Calculated properties

* CsCaP (P4/nmm, No. 129), at a pressure of 8 GPa: PBEsol volume 27.1 Å³/atom
* OsPt$_5$ (Cmmm, No. 65): HSE06 volume 14.9 Å³/atom
* YZrGe (P4/nmm): optB88-vdW volume 23.3 Å³/atom
* ordered Cd$_{0.5}$Zn$_{0.5}$S$_{0.75}$Se$_{0.25}$ (R3m, No. 160): Stillinger-Weber (force field) volume 23.1 Å³/atom
* L1₂-ordered Pt$_3$Ag: LDA volume 15.0 Å³/atom [expt.: volume 14.83 Å³/atom (diffraction)]
* GaBAs$_2$ (R3m, No. 160): r2SCAN volume 18.1 Å³/atom
* ZrNbSiC (P6$_3$mc, No. 186): HSE06 volume 14.7 Å³/atom
* Nb$_5$Ta$_2$ (R$\bar{3}$m, No. 166): PBEsol volume 17.6 Å³/atom
* SrNi$_2$Si$_2$ (I4/mmm, No. 139): MACE-MPA-0 (machine-learned potential) volume 16.9 Å³/atom
* CuPt-ordered In$_{0.5}$Al$_{0.5}$P (R3m, No. 160), (0001) plane strained biaxially by -2%: PET-OMat-S+D3(BJ) (machine-learned potential) volume 22.1 Å³/atom
* 3R-MoSe2 (R3m), -2% uniaxial strain along [11-20]: HSE06+D3 volume 19.9 Å³/atom
* ordered Sr$_{0.5}$Ca$_{0.5}$AlSiO$_4$F (C2, No. 5), (010) plane strained biaxially by -1.5%: PET-OMAD-S (machine-learned potential) volume 10.9 Å³/atom
* ordered Mg$_{0.2}$Zn$_{0.8}$S$_{0.8}$Se$_{0.2}$ (R3m, No. 160), (0001) plane strained biaxially by +3%: r2SCAN volume 21.7 Å³/atom
* HfNi$_4$Au (F$\bar{4}$3m, No. 216): r2SCAN-L volume 13.0 Å³/atom
* Mg$_2$Zn$_3$CdS$_2$Se$_4$ (P1, No. 1): r2SCAN volume 23.7 Å³/atom
* SrMg2AsSb (P3m1): r2SCAN volume 27.7 Å³/atom
* AlBNAs (R3m, No. 160): PBEsol volume 12.4 Å³/atom
* ordered Ta$_{0.5}$Nb$_{0.5}$GeSi (C2/m, No. 12): r2SCAN volume 15.4 Å³/atom
* Ti2FeCoAl8 (I4/mmm): PBEsol volume 14.2 Å³/atom
* KSrIrH$_6$ (F$\bar{4}$3m, No. 216): SevenNet-l3i5 (machine-learned potential) volume 13.0 Å³/atom
* Zr$_2$PdSb$_3$ (P$\bar{4}$m2, No. 115), (001) plane strained biaxially by +1.5%: PET-OMat-S (machine-learned potential) volume 23.0 Å³/atom
* Ag3In2GaO6 (C2/m): LDA volume 13.3 Å³/atom
* CdO (P6$_3$/m, No. 176): GAM volume 21.1 Å³/atom [expt.: CdO (Fm-3m): volume 12.94 Å³/atom (diffraction)]
* ZrAgAl (P$\bar{6}$m2, No. 187), [0001] axis strained uniaxially by +1.5%: HSE06 volume 18.8 Å³/atom